layered perovskite Sr₂MoO₄
functional: r2SCAN
density: 5.61 g/cm³
energy above competing phases: -7 meV/atom
cohesive energy: 5.69 eV/atom
states at Fermi level: 0.14 per eV per atom

monoclinic RhVO₄ (P2₁), gap: HSE06, wavelength: 365, period: 100, width: 30, height: 150
functional: r2SCAN with the gap of HSE06, with independent particles
film's refractive index n at 365 nm: 2.83
film's extinction coefficient k at 365 nm: 1.79

monoclinic HfTi₃TaN₅ (Cm)
functional: r2SCAN
shear modulus: 177 GPa
Young's modulus: 441 GPa

triclinic MnTiGeO₅ (P1̄)
functional: a learned potential, harmonic, on a structure that the potential relaxed and DFT didn't
lowest optical phonon at Γ (negative if imaginary) by a learned potential: -193 cm⁻¹
highest phonon at Γ without the LO shift by a learned potential: 917 cm⁻¹
lowest phonon among the waves that double the cell (negative if imaginary) by a learned potential: -189 cm⁻¹
most imaginary phonon (negative, or 0 if there is none) by a learned potential: -193 cm⁻¹
top of the phonon spectrum by a learned potential: 949 cm⁻¹

monoclinic MnBe₂B₂ (C2/m)
functional: r2SCAN
shear modulus: 112 GPa
Young's modulus: 268 GPa

Tl2AlTi(AsO4)3 (P213)
functional: r2SCAN
magnetic moment: 0.0 μB per atom

cubic InP (F4̄3m)
functional: HSE06 with spin-orbit coupling where it matters, averaged at 300 K
mean hole mass in HSE06: 0.54 mₑ
experiment: hole mass = 0.6 m_e (298 K, density-of-states)

orthorhombic NaFePtO₄ (Pmc2₁), temperature: 300, mass of: Pt, mass: 55.9
functional: Boltzmann equation in r2SCAN+U, with Pt's mass set to 55.9
mean width of the phonons, as a share of their frequency, at 300 K by the Boltzmann equation in r2SCAN+U, with one element's mass changed: 1.30 %
share of the lattice thermal conductivity that is tunnelling between modes at 300 K by the Boltzmann equation in r2SCAN+U, with one element's mass changed: 5.03 %
share of the heat-carrying phonons' scattering that is by four-phonon collisions at 300 K by the Boltzmann equation in r2SCAN+U, with one element's mass changed: 8.3 %
free path beyond which half of the heat is carried at 300 K by the Boltzmann equation in r2SCAN+U, with one element's mass changed: 30.3 nm

orthorhombic Tl₂BaSnTe₄ (Pnma)
functional: r2SCAN+rVV10
density: 6.43 g/cm³
energy above competing phases: 79 meV/atom
cohesive energy: 3.24 eV/atom

Y2MnO5 (C2/m)
functional: r2SCAN
Debye mean of the sound speeds: 3.97 km/s
highest sound speed in any direction: 7.81 km/s
lowest sound speed in any direction: 2.34 km/s
acoustic impedance of a polycrystal: 34.9 MRayl
least lattice thermal conductivity at 300 K by Cahill's model: 1.17 W/(m K)

monoclinic BeTiGe₃O₉ (C2/m)
functional: HSE06
magnetic moment: 0.0 μB per atom

BeSnTe2 (P3m1)
functional: r2SCAN+rVV10
bulk modulus: 39 GPa

cubic Li₃Mn₄FeNi₃CuGe₄ (P4̄3m)
functional: r2SCAN
formation energy: -0.2 eV per atom

orthorhombic PtGeTe (Pca2₁)
functional: r2SCAN+rVV10
bulk modulus: 125 GPa

cubic K2SiF6 (Fm-3m)
functional: HSE06
theoretical band gap: 9.9 eV
experiment: optical gap = 9.6 eV (powder, 7.3 K, exciton peak in synchrotron VUV luminescence excitation spectrum)

half-Heusler HfCoBi, (110)-oriented surface, spin polarisation off
functional: r2SCAN+rVV10
ionization energy: 4.2 eV

tetragonal Tb₂O(SeO₃)₂ (P4₂/ncm), (100)-oriented surface
functional: r2SCAN
surface energy: 0.6 J/m²

cubic La₄BiTe₃ (Pm3̄m)
functional: r2SCAN
mean ε2 of the transitions between bands from 800 to 2500 nm: 2.4
mean absorption of a small sphere in water from 700 to 1350 nm: 19.4 μm² per μm³
mean absorption of a small sphere in water from 400 to 700 nm: 13.9 μm² per μm³

tetragonal Li₃CaPt₂SnBi (P4̄m2)
functional: r2SCAN
formation energy: -0.7 eV per atom

orthorhombic Ba₆Ge₃N₄ (Ccce)
functional: a learned potential, on a structure that the potential relaxed and DFT didn't
volume by a learned potential, on a structure that it relaxed and DFT didn't: 27.69 Å³ per atom
formation energy by a learned potential, on a structure that it relaxed and DFT didn't: -0.568 eV per atom
energy above rivals by a learned potential, on a structure that it relaxed and DFT didn't: 103 meV per atom

hexagonal MgCo₂ (P6₃/mmc)
functional: r2SCAN
density: 5.98 g/cm³
cohesive energy: 3.69 eV/atom
states at Fermi level: 0.61 per eV per atom

Sc15Ti16N32 (P-4m2), wavelength: 633, thickness: 10
functional: r2SCAN
contrast of the reflectance between polarisations at 633 nm: 6 points
mean absorption of a small sphere in water from 400 to 700 nm: 11.8 μm² per μm³
mean absorption of a small sphere in water from 700 to 1350 nm: 23.8 μm² per μm³
mean ε2 of the transitions between bands from 800 to 2500 nm: 10.3

TaNi2Te2 (P-3m1)
functional: Meep, on r2SCAN
wire-grid extinction ratio at 365 nm: 28.0 dB
wire-grid transmittance at 365 nm: 65 %

YNi4P2 (P42/mnm)
functional: r2SCAN
phonon-limited resistivity at 300 K: 51 μΩ cm

cubic BP, carriers: holes, per-atom: 0.1
functional: PBEsol
superconducting temperature with 0.1 holes per atom: 1.8 K
superconducting temperature by anisotropic theory with 0.1 holes per atom: 1.7 K
electron-phonon coupling λ with 0.1 holes per atom: 0.38
logarithmic mean energy of the phonons that couple with 0.1 holes per atom: 58.1 meV

C54-TiSi₂
functional: r2SCAN
spin polarisation of the current, negative for the minority spin: 0.00 %
lowest plasma frequency of any direction: 5.12 eV
highest plasma frequency of any direction: 5.46 eV
resistivity times mean free path: 12.1 10⁻¹⁶ Ω m²
resistivity times mean free path, along the best axis: 10.7 10⁻¹⁶ Ω m²
resistivity times mean free path, along the worst axis: 13.8 10⁻¹⁶ Ω m²

trigonal ScHfIrPtSb₂ (P3m1)
functional: r2SCAN+rVV10
density: 11.32 g/cm³
energy above competing phases: 8 meV/atom
cohesive energy: 6.19 eV/atom

hexagonal ordered In₀.₅Al₀.₅Te (P6₃mc)
functional: HSEsol
theoretical least direct gap: 1.70 eV
density: 4.94 g/cm³
energy above competing phases: 24 meV/atom

NbNiB (Pnma)
functional: r2SCAN
shear modulus: 171 GPa
Young's modulus: 424 GPa

monoclinic RbFe₃Te₃ (P2₁/m), (100)-oriented surface
functional: r2SCAN
work function: 3.9 eV

orthorhombic MnAlSi (F222)
functional: r2SCAN+rVV10
magnetic moment: 0.0 μB per atom

SrCaCr(PO4)2 (P-1)
functional: r2SCAN+U
largest atomic moment: 2.99 μB
magnetisation: 0.00 T
lead of parallel spins over the best other order: -55 meV per magnetic atom